DFT results

When Ti2WSi2 (space group P4/mbm) is calculated with SevenNet-0 (machine-learned potential), the compression modulus is 172 GPa. When ordered Ga$_{0.2}$Al$_{0.8}$N (space group I$\bar{4}$) is calculated with DFT (PBEsol), the compression modulus is 198 GPa. When RuAg4 (space group R-3m) is calculated with HSE06 hybrid DFT, the volume per atom is 16.7 Å³/atom. When Na2TiCl6 (space group P-3m1) is calculated with RS-DDH, the calculated bandgap energy is 4.66 eV. We ran DFT (PBEsol) on EuAgSeF (space group P4/nmm) ([110] axis strained uniaxially by +1%) and found that its unit cell dimension a is 4.079 Å, its unit-cell parameter c is 9.060 Å, its crystallographic density D$_{x}$ is 7.882 g/cc, its average nearest-neighbor distance is 2.620 Å, its d$_{min}$(Se–first shell) is 2.756 Å and its first-shell Se bond distance (max.) is 2.756 Å. In the lab, unstrained EuAgSeF (P4/nmm) shows a = 4.154 Å (powder, Rietveld refinement). When BiGaF$_{6}$ (space group R$\bar{3}$) is calculated with PBE0+SOC, the calculated min. direct gap is 6.716 eV. We ran vdW-DF3-opt1 on Ru$_{4}$Zn$_{2}$GaGe (space group P4/mmm) (remark: doubtful: it includes the strain energy of another functional's geometry) and found that its ΔE$_{f}$ is -0.10 eV per atom. When Ca$_{4}$AuCu (space group I422) is calculated with vdW-DF3-opt2, the volume per atom is 28.1 Å³/atom. We ran rMS-RPBEl on MgBi$_{2}$O$_{6}$ (space group C2/m) and found that its calculated min. direct gap is 0.271 eV. Measurements on MgBi2O6 (trirutile, P42/mnm) find a band gap of 1.61 eV. When V2MoCr (space group F-43m) (+3% biaxial strain in the (001) plane) is calculated with HSE06 hybrid DFT (remark: without LO-TO splitting), the top zone-centre optical mode is 310 cm⁻¹. We ran SCAN on Sc3GeO (space group Pm-3m) and found that its volume per atom is 16.2 Å³/atom. We ran DD-RSH-CAM on Cd$_{2}$Zn$_{4}$S$_{3}$Se$_{3}$ (space group P3m1) (+1% (10$\bar{1}$0) biaxial strain, out-of-plane dimension fixed) and found that its calculated bandgap energy is 2.13 eV. We ran SCAN on Ta$_{2}$Nb$_{3}$HfC$_{6}$ (space group P3m1) (constrained to the Ta$_{2}$Nb$_{3}$VC$_{6}$ lattice) and found that its density of electronic states g(E) within roughly 0.4 eV on either side of the Fermi level is 0.296 states/eV per atom. We ran HISS on SrMgAgAl$_{2}$ (space group Imm2) and found that its calculated bandgap energy is 0.00 eV. We ran SevenNet-0 (machine-learned potential) on Pt7Ni2 (space group P-31m) (+2.4% biaxial strain in the (11-20) plane) and found that its volume per atom is 15.1 Å³/atom. We ran r2SCAN+D3(BJ) on Mg$_{2}$Al$_{2}$S$_{2}$Se$_{3}$ (space group P$\bar{3}$m1) ([1$\bar{1}$00] axis strained uniaxially by -3%) and found that its volume per atom is 21.5 Å³/atom. When Ga$_{2}$Al$_{2}$As$_{3}$Bi (space group Cmm2) is calculated with GFN1-xTB (tight binding), the compression modulus is 49 GPa. When SrTe (space group P6$_{3}$/mmc) (6 GPa) is calculated with r2SCAN+D3(BJ), the volume per atom is 32.9 Å³/atom. When AuSn$_{2}$Sb (space group R3m) is calculated with DFT (PBEsol), the density of electronic states g(E) within roughly 0.2 eV on either side of the Fermi level is 0.508 states/eV per atom, the avg. Fermi velocity v$_{F}$ is 8.510 10⁵ m/s, the VRH shear modulus G is 14.33 GPa, the modulus of elasticity (Hill average) is 40.08 GPa, the elastic stiffness constant C$_{11}$ is 77.65 GPa and the elastic stiffness constant C$_{12}$ is 52.70 GPa. We ran HISS+SOC on BaPb$_{2}$N$_{2}$ (space group P$\bar{3}$m1) and found that its calculated min. direct gap is 1.406 eV. We ran HSE06 hybrid DFT on ZnAgCu (space group P3m1) and found that its calculated bandgap energy is 0.00 eV. When NbRu$_{2}$Cu (space group P4/mmm) is calculated with HISS, the calculated bandgap energy is 0.00 eV. We ran HSE06 hybrid DFT on RaSrMgMoO$_{6}$ (space group F$\bar{4}$3m) and found that its volume per atom is 13.1 Å³/atom. When LaAuInGe$_{2}$ (space group I$\bar{4}$m2) is calculated with DFT (PBEsol), the volume per atom is 21.7 Å³/atom.